Computed values

| Compound | Symmetry | System | measured | Functional | Remark | Result |
|---|---|---|---|---|---|---|
| Th6ZnGe2 | I4/mcm | - | - | r²SCAN | - | theoretical density 10.66 g/cm³; cohesive energy E_c 5.44 eV per atom; N(E_F) 0.98 per eV per atom |
| V2As | I4/mmm | - | - | r²SCAN | - | calculated band gap 0.0 eV |
| NaLi2AlF6 | I41/acd | - | - | HSE06 | - | calculated smallest valence-to-conduction band separation at the same k-point 9.90 eV |
| Nd5AgSe8 | I-4 | - | - | HSE06 | 4f levels left out | calculated band gap 2.1 eV |
| hexagonal potassium hexafluoromanganate | - | - | - | r²SCAN | - | calculated band gap 3.7 eV |
| Cs2PbS2 | Ibam | no spin | - | PBE | - | calculated smallest valence-to-conduction band separation at the same k-point 1.71 eV |
| CCPSe | R3 | - | - | PBE | - | max. atomic moment 2.74 μ_B; magnetic polarization J 0.13 T; energy of the lowest non-ferromagnetic order relative to the ferromagnetic state 0.0 meV per magnetic atom |
| Mg3BN3 | P63/mmc | - | - | DD-r2SCANH | - | calculated band gap 3.5 eV |
| ThTiI6 | R3 | - | - | r2SCAN+rVV10 | - | formation energy from the elements -1.2 eV per atom |
| Li2Fe5S8 | P2 | - | - | r2SCAN+rVV10 | - | magnetic moment per atom 0.3 Bohr magnetons per atom |
| HgHfCl6 | R-3 | - | - | HSE06 | - | calculated band gap 3.4 eV |
| PbHfS3 | Pnma | - | volume = 23.40 Å³/atom (diffraction) | LDA | - | volume 22 Å3/atom |
| RbO3 | I4/mcm | - | - | r²SCAN | - | formation energy from the elements -0.7 eV per atom |
| CsIrCl5 | P2/c | - | - | r2SCAN+rVV10 | - | formation energy from the elements -1.2 eV per atom |
| La12Mg3Ni2 | I4/mmm | - | - | r²SCAN | - | magnetic moment per atom 0.1 Bohr magnetons per atom |
| RbHSe | P4/nmm | - | - | DD-RSH-CAM with spin-orbit coupling | - | calculated band gap 4.7 eV |
| CoMnIn2O6 | P21/c | - | - | r2SCAN+U | - | max. atomic moment 2.75 μ_B; magnetic polarization J 0.66 T; energy of the lowest non-ferromagnetic order relative to the ferromagnetic state 9 meV per magnetic atom |
| lithium orthothiophosphate | I-42m | - | - | r²SCAN | - | theoretical density 1.91 g/cm³; cohesive energy E_c 3.56 eV per atom |
| anhydrous sodium sulfate | I-4 | - | Na2SO4 (thenardite, Fddd): bulk modulus = 43.4 GPa (single crystal, 298 K, adiabatic) | PBE | - | bulk modulus B 26 GPa |
| Mn2Co4GaAs | P4/mmm | - | - | r²SCAN | - | max. atomic moment 3.20 μ_B; magnetic polarization J 1.27 T; absolute DOS spin polarization at E_F 75 %; energy of the lowest non-ferromagnetic order relative to the ferromagnetic state 91 meV per magnetic atom |
| potassium vanadium trifluoride | P63/mmc | - | - | r2SCAN+U | - | magnetic moment per atom 0.0 Bohr magnetons per atom |
| LiN | P4/mmm | - | - | r²SCAN | - | formation energy from the elements -0.3 eV per atom |
| TaMoO4 | P-1 | - | - | r2SCANh | - | formation energy from the elements -2.6 eV per atom |
| RhCuAl | P4mm | - | - | r²SCAN | - | volume 13 Å3/atom |